{"formula": "LiInSe2", "sg": "I4/mcm", "expt.": "LiInSe2 (Pna21): band gap 2.8 eV (295 K, optical absorption)", "xc": "PBEsol", "theoretical band gap [eV]": 1.14}
{"formula": "ordered Cd0.5Mg0.375Zn0.125Te", "sg": "No. 119", "case": "at p = 0.5 GPa", "xc": "PBEsol", "hole mass (harmonic mean over directions) [m_e]": 0.239}
{"formula": "CrSiTe3", "case": "freestanding sheet, strained +3% along both in-plane axes", "xc": "HSE06", "net moment [μB per atom]": 0.60}
{"formula": "hcp Al", "sg": "P63/mmc", "expt.": "Al (Fm-3m): bulk modulus 75.2 GPa", "xc": "r2SCAN", "bulk modulus [GPa]": 89}
{"formula": "ordered CdS0.5Se0.5", "sg": "No. 160", "case": "biaxially strained by +0.5% in the (0001) plane", "xc": "PBE+D3", "hole mass (harmonic mean over directions) [m_e]": 0.205, "energy relative to the unstrained cell [meV/atom]": 0.369, "mean in-plane stress, positive in tension [GPa]": 0.429}
{"formula": "monoclinic LiYO2", "case": "biaxially strained by -2.4% in the (001) plane", "expt.": "LiYO2 (P21/c): a = 6.116, b = 6.189, c = 6.197 Å (structure determination, on the paper's own axes); unstrained LiYO2 (phase not stated): density 4.12 g/cm³", "xc": "PBE", "lattice constant a [Å]": 6.098, "lattice constant b [Å]": 5.984, "lattice constant c [Å]": 6.395, "density [g/cm³]": 4.136, "mean distance to the nearest neighbour [Å]": 1.976, "shortest distance from Li to its first shell of neighbours [Å]": 1.883}
{"formula": "w-BN", "sg": "No. 186", "case": "+3% strain along [0001], no Poisson relaxation", "expt.": "BN (hexagonal (layered), P63/mmc): smallest direct gap 6.42 eV (film, 300 K, photocurrent excitation spectroscopy)", "xc": "PBE0+D4", "theoretical smallest direct gap [eV]": 9.918}
{"formula": "CuMnSb", "sg": "No. 119", "case": "-3% [100] uniaxial strain", "expt.": "unstrained CuMnSb (cubic half-Heusler, F-43m): ordered moment 3.95 μB (for Mn)", "xc": "PBE", "density of states within about 0.4 eV of the Fermi level [states/eV per atom]": 0.327, "largest spin moment on one atom [μB]": 4.299}
{"formula": "TiS", "sg": "No. 194", "expt.": "volume 15.18 Å³/atom (diffraction)", "xc": "PBEsol", "volume [Å³ per atom]": 14.3}
{"formula": "ScTaBO", "sg": "P-6m2", "xc": "PBEsol", "energy of formation [eV per atom]": -1.27}
{"formula": "Sr2RuHfO6", "sg": "No. 87", "xc": "LDA", "density of states within about 0.2 eV of the Fermi level [states/eV per atom]": 0.327, "spin polarisation near the Fermi level [%]": -57.20, "largest spin moment on one atom [μB]": 1.334}
{"formula": "TiHfO4", "sg": "F-43m", "case": "on the lattice of GeHfO4", "xc": "HSE03", "theoretical smallest direct gap [eV]": 5.904}